{"formula": "ZnS", "sg": "R3m", "case": "(11-20) surface, 7.7 Å film", "xc": "PBEsol+D3(BJ)", "VBM depth below vacuum [eV]": 6.09, "expt.": "ZnS (phase not stated): ionisation energy 7.5 eV"}
{"formula": "rutile O2Ti", "case": "(110) facet, 12.9 Å thick", "xc": "GGA-PBE", "VBM depth below vacuum [eV]": 7.46, "expt.": "ionisation energy 8.2 eV ((110) face)"}
{"formula": "CuPt-ordered In0.5Ga0.5As", "case": "(11-20) facet, 4.2 Å thick", "xc": "GGA-PBE", "VBM depth below vacuum [eV]": 5.19}
{"formula": "monoclinic AsGaIn2P2", "sg": "Cc", "case": "(010) facet, 12.3 Å thick", "xc": "r2SCAN+D3(BJ)", "VBM depth below vacuum [eV]": 5.37}
{"formula": "rhombohedral CGe4Si3", "sg": "R3m", "case": "(11-20) facet, 3.7 Å thick", "xc": "GGA-PBEsol", "VBM depth below vacuum [eV]": 4.92}
{"formula": "Pb3S2Se2Sn", "case": "two-dimensional (2D) nanosheet", "xc": "HSE06@PBE", "remark": "doubtful", "VBM depth below vacuum [eV]": 4.73}
{"formula": "O2Si", "case": "slab cut parallel to the (010) plane, thickness: approx. 9 Å", "xc": "SCAN", "VBM depth below vacuum [eV]": 6.91}
{"formula": "3C-SiC", "sg": "F-43m", "case": "(110) surface, 6.2 Å film, hydrogen-capped", "xc": "GGA-PBE", "VBM depth below vacuum [eV]": 5.16}
{"formula": "Sn2PtS2Se4", "sg": "Cm", "case": "sheet, 1 layer", "xc": "PBE+D3(BJ)", "VBM depth below vacuum [eV]": 5.68}
{"formula": "orthorhombic In3PSb2", "sg": "Imm2", "case": "(010) facet, 6.7 Å thick", "xc": "HSEsol", "VBM depth below vacuum [eV]": 5.23}
{"formula": "rhombohedral Al2S3", "sg": "R-3c", "case": "(0001) facet, 8.2 Å thick", "xc": "WC", "VBM depth below vacuum [eV]": 7.30}
{"formula": "rhombohedral Br3Cl3Cs2Ti", "sg": "R3m", "case": "(11-20) facet, 14.8 Å thick", "xc": "GGA-PBEsol", "VBM depth below vacuum [eV]": 6.47}
{"formula": "trigonal InN3ScY", "sg": "P3m1", "case": "(11-20) facet, 5.0 Å thick", "xc": "GGA-PBEsol", "VBM depth below vacuum [eV]": 3.62}
{"formula": "monoclinic In6SSe2Te3", "sg": "Cm", "case": "two-dimensional (2D) nanosheet, 1L nanosheet", "xc": "PBE+D3(BJ)", "remark": "doubtful", "VBM depth below vacuum [eV]": 5.16}
{"formula": "trigonal ordered Ga0.5Al0.5P", "sg": "P3m1", "case": "(11-20) facet, 5.8 Å thick", "xc": "LAK", "VBM depth below vacuum [eV]": 6.07}
{"formula": "rhombohedral CdHgSTe", "sg": "R3m", "case": "(11-20) facet, 6.6 Å thick", "xc": "revPBE", "VBM depth below vacuum [eV]": 5.19}